When trigonal Cs1 I3 Na2 in No. 164 is calculated with hybrid DFT (HSE06), the mean atomic volume is 41 Å3/atom.
When trigonal Ba1 Ga4 O8 Sr1 in No. 162 is calculated with EV93, the calculated minimum direct energy gap is 3.402 eV.
We ran DFT (PBEsol) on Sn9Si in R3m (+1% biaxial strain in the (0001) plane) and found that its mean atomic volume is 34 Å3/atom.
When Ba3MoO6 in C2/m (-0.75% biaxial strain in the (001) plane) is calculated with DFT (PBEsol), the static dielectric constant ε_0 is 38.
When monoclinic Cd2 Se3 Te1 Zn2 in No. 6 is calculated with DFT (r2SCAN), the mean atomic volume is 27 Å3/atom.
We ran PET-OMAD-S (machine-learned potential) on tetragonal As3 Ga2 In2 Sb1 in No. 99 and found that its Hill-averaged shear modulus G_H is 22.23 GPa, its VRH-averaged elastic modulus E is 58.47 GPa, its highest zone-center phonon frequency of the computed cell is 214.7 cm^-1, its Poisson's ratio (Voigt–Reuss–Hill average) is 0.315, its longitudinal sound velocity v_l (polycrystalline) is 3.493 km s⁻¹ and its S-wave velocity of the polycrystalline material is 1.815 km s⁻¹.
We ran DFT (r2SCAN) on alpha-Ga₂O₃ (-2.4% biaxial strain in the (10-10) plane) (remark: without LO-TO splitting) and found that its highest phonon wavenumber at q = 0 (without LO–TO splitting) is 738 cm^-1. Experiment gives Ga2O3 (corundum, R-3c) a highest zone-centre phonon of 686.7 cm⁻¹ (film, Raman scattering).
We ran PET-OMat-S (machine-learned potential) on tetragonal ordered Sr₀.₈Ba₀.₂Te in No. 139 and found that its mean atomic volume is 39 Å3/atom.
We ran DFT (PBEsol) on SrRhGa in P4/nmm (-1.5% biaxial strain in the (001) plane) and found that its calculated band gap E_g is 0.0 eV.
We ran HSE03 on orthorhombic B4 Co3 Ir3 Sc2 in No. 65 and found that its DOS near E_F (about ±0.4 eV) is 0.323 states/eV per atom.
When orthorhombic Fe1 In4 Ru3 Sc4 in No. 44 is calculated with DFT (r2SCAN), the Hill-averaged shear modulus G_H is 65.49 GPa, the VRH-averaged elastic modulus E is 166.2 GPa, the highest zone-center phonon frequency of the computed cell is 282.4 cm^-1, the Poisson's ratio (Voigt–Reuss–Hill average) is 0.269, the longitudinal sound velocity v_l (polycrystalline) is 5.179 km s⁻¹ and the S-wave velocity of the polycrystalline material is 2.913 km s⁻¹.
We ran DFT (PBEsol) on Ga3BP4 in R3m (+2% uniaxial strain along [0001]) and found that its E_strained − E_unstrained is 4.417 meV atom⁻¹ and its σ (uniaxial, tension positive) is 3.941 GPa.
We ran DFT (r2SCAN) on monoclinic Cd2 In6 Y3 Zn1 in No. 12 and found that its mean atomic volume is 23 Å3/atom.
We ran DFT (PBEsol) on monoclinic Li1 Mn1 O2 in No. 13 and found that its mean atomic volume is 9 Å3/atom. Experimentally, Li1 Mn1 O2 (Pmmn) has a volume of 9.17 Å³/atom (diffraction).
We ran DFT (PBEsol) on CuAgZnSiTe4 in I-4 and found that its bulk modulus is 55 GPa.
When orthorhombic Al5 As1 N2 P2 in No. 44 is calculated with MACE-MPA-0 (machine-learned potential) (remark: doubtful: it relaxed to a cell whose proportions differ from the given one's by over 8%; without LO-TO splitting), the highest phonon wavenumber at q = 0 (without LO–TO splitting) is 550 cm^-1.
When cubic Cu2 O1 in No. 224 is calculated with hybrid DFT (HSE06), the calculated minimum direct energy gap is 2.047 eV. Measurements on it find a band gap of 2.1 eV (298 K).
We ran hybrid DFT (HSE06) on InAl2As2Sb in Imm2 and found that its unit-cell parameter a is 4.209 angstrom, its unit-cell edge length b is 4.236 angstrom, its lattice parameter c is 17.93 angstrom, its D_calc is 4.574 g/cm^3, its mean nearest-neighbour (NN) spacing is 2.545 angstrom and its average nearest-neighbor distance around As (CN = 4) is 2.536 angstrom.
When tetragonal C1 Si1 Ti2 in No. 123 (-0.5% uniaxial strain along [100]) is calculated with DFT (r2SCAN), the lattice parameter c is 4.768 angstrom, the D_calc is 4.254 g/cm^3, the mean nearest-neighbour (NN) spacing is 2.358 angstrom, the min. C–1NN distance is 2.358 angstrom, the longest C–X distance (X = first-shell neighbor) is 2.384 angstrom and the average strain perpendicular to the loading direction is 0.128 %.
When cubic Ag1 Al1 Cu1 Sc1 in No. 216 is calculated with PET-MAD-S 1.6 (machine-learned potential) (remark: without LO-TO splitting), the highest phonon wavenumber at q = 0 (without LO–TO splitting) is 251 cm^-1.
When trigonal Al2 La1 Pt2 Sc1 in No. 164 is calculated with DFT-LDA, the DOS near E_F (about ±0.2 eV) is 0.667 states/eV per atom.
We ran HISS+SOC on orthorhombic Au2 P1 Rb1 S4 in No. 23 (on the lattice of RbAu2PSe4) and found that its calculated band gap E_g is 3.0 eV.
When monoclinic F2 Se1 Te1 Y2 in No. 12 (+1% biaxial strain in the (010) plane) is calculated with DFT (r2SCAN) (remark: without LO-TO splitting), the highest phonon wavenumber at q = 0 (without LO–TO splitting) is 429 cm^-1.
We ran DFT (r2SCAN) on tetragonal Ac1 Br1 S1 in No. 129 and found that its frequency of the lowest Γ-point optical mode (negative values denote imaginary frequencies) is 61.83 cm^-1, its relative permittivity ε_r (electronic contribution, averaged over directions) is 4.417, its long-wavelength refractive index n_∞ averaged over polarisation directions is 2.102 and its birefringence (n_e − n_o) is -0.086.